Task: estimate the r2SCAN result for InGa₂Al₂P₅ (space group I4̄m2, tetragonal) (lattice parameters set to InGa₂Al₂As₅ values).
Answer: calculated smallest direct gap 1.417 eV

Q: What does EV93 give for Rb₂PtSe₂ (space group Immm, orthorhombic) (lattice parameters set to Rb₂PtS₂ values)?
A: The calculated smallest direct gap is 1.980 eV.

Q: What does PBEsol give for KNbF₆ (space group Fm3̄m, cubic)?
A: The calculated smallest direct gap is 5.716 eV.

Task: estimate the HSEsol result for NaAg₂Cl₃ (space group I4/mmm, tetragonal).
Answer: calculated smallest direct gap 4.333 eV

Q: What does LDA give for Li3PS4 (space group P-43m)?
A: The calculated smallest direct gap is 2.931 eV.

Q: What does HSE12+SOC give for Cu2CdSnS2Se2 (space group Fmm2) (on the lattice of Cu2CdGeS2Se2)?
A: The calculated smallest direct gap is 1.289 eV.

Q: What does HSE06 give for InAlSe2 (space group Cc)?
A: The calculated smallest direct gap is 1.276 eV.

Task: estimate the B1WC result for Ag₂CdSnSe₄ (space group I4̄2m, tetragonal) ((110)-plane biaxial strain: +4.5%) (remark: doubtful: the run may have ended in a false, metastable or unconverged electronic or spin state).
Answer: calculated smallest direct gap 0.167 eV

Q: What does HSE06 give for MgHgZn2Te4 (space group P3m1) (-1% biaxial strain in the (0001) plane)?
A: The calculated smallest direct gap is 1.304 eV, the energy relative to the unstrained cell is 1.650 meV/atom and the mean in-plane stress, positive in tension is -0.843 GPa.

Task: estimate the HSE06 result for Rb₂InGaS₄ (space group P2/m, monoclinic).
Answer: calculated smallest direct gap 2.675 eV

Task: estimate the PBEsol result for Be₂SeTe (space group I4̄2d, tetragonal).
Answer: calculated smallest direct gap 2.047 eV

Task: estimate the HLE17 result for MgCd₃SeSTe₂ (space group Pm, monoclinic).
Answer: calculated smallest direct gap 1.589 eV

Q: What does PBE0 give for Mg₂ZnCdHf₂O₈ (space group Imm2, orthorhombic) (lattice parameters set to Mg₂ZnCdPt₂O₈ values)?
A: The calculated smallest direct gap is 5.681 eV.

Task: estimate the HISS result for MgGa2SiN4 (space group I-42m).
Answer: calculated smallest direct gap 5.279 eV

Q: What does r2SCAN give for Cs₂SrCaI₂Br₄ (space group I4/mmm, tetragonal)?
A: The calculated smallest direct gap is 4.779 eV.

Task: estimate the DD-r2SCANH result for InAl₅As₃P₃ (space group P3m1, trigonal) ((0001)-plane biaxial strain: -2%).
Answer: calculated smallest direct gap 2.296 eV

Q: What does HSE06 give for LaNbO₄ (space group I4₁/a, tetragonal) (ε_[001] = +3%, uniaxial)?
A: The calculated smallest direct gap is 5.888 eV.
Experimentally, unstrained LaNbO4 (monoclinic fergusonite, C2/c) has a band gap of 4.35 eV (powder, UV-vis diffuse reflectance).

Q: What does HSE06 give for SrGeF₆ (space group Fm3̄m, cubic) ((111)-plane biaxial strain: -2.4%)?
A: The calculated smallest direct gap is 8.717 eV, the energy relative to the unstrained cell is 2.654 meV/atom and the mean in-plane stress, positive in tension is -0.946 GPa.

Task: estimate the optB88-vdW result for AlAsSiSe (space group P3m1, trigonal) (ε_[112̄0] = -1%, uniaxial).
Answer: calculated smallest direct gap 1.331 eV

Task: estimate the HSE06 result for LiAgS (space group Cmme, orthorhombic).
Answer: calculated smallest direct gap 3.384 eV

Task: estimate the ωB97X result for Sc₂GaN₃ (space group I4/mmm, tetragonal).
Answer: calculated smallest direct gap 6.410 eV

Task: estimate the HSE06 result for KLiZnSe₂ (space group I4̄m2, tetragonal) (lattice parameters set to KLiZnS₂ values).
Answer: calculated smallest direct gap 3.300 eV

Task: estimate the HSE06 result for ScLiTe₂ (space group R3m, rhombohedral).
Answer: calculated smallest direct gap 2.034 eV

Q: What does HSE06 give for Pd2GeO6 (space group C2/m)?
A: The calculated smallest direct gap is 3.202 eV.

Q: What does DD-r2SCANH give for K2Ag2ThS4 (space group C2/m)?
A: The calculated smallest direct gap is 3.058 eV.

Task: estimate the PBEsol result for CsTaO₃ (space group Cmmm, orthorhombic).
Answer: calculated smallest direct gap 2.313 eV

Q: What does HSE06 give for SnSi2Ge3 (space group P3m1) (-1% biaxial strain in the (0001) plane) (remark: doubtful)?
A: The calculated smallest direct gap is 0.361 eV.

Task: estimate the HSE06 result for BaMg₂As₂ (space group P3̄m1, trigonal) (lattice parameters set to BaMg₂P₂ values).
Answer: calculated smallest direct gap 2.373 eV

Q: What does MN12-L give for Ba₅MgS₆ (space group C2/m, monoclinic)?
A: The calculated smallest direct gap is 2.421 eV.

Q: What does HISS give for In₂BiSbS₄ (space group P2/m, monoclinic)?
A: The calculated smallest direct gap is 0.257 eV.

Task: estimate the TPSS result for FrRbAg₂Te₂ (space group P3̄m1, trigonal) (at 1.5 GPa).
Answer: calculated smallest direct gap 0.635 eV

Q: What does LDA give for B4PAsSb2 (space group R3m)?
A: The calculated smallest direct gap is 1.327 eV.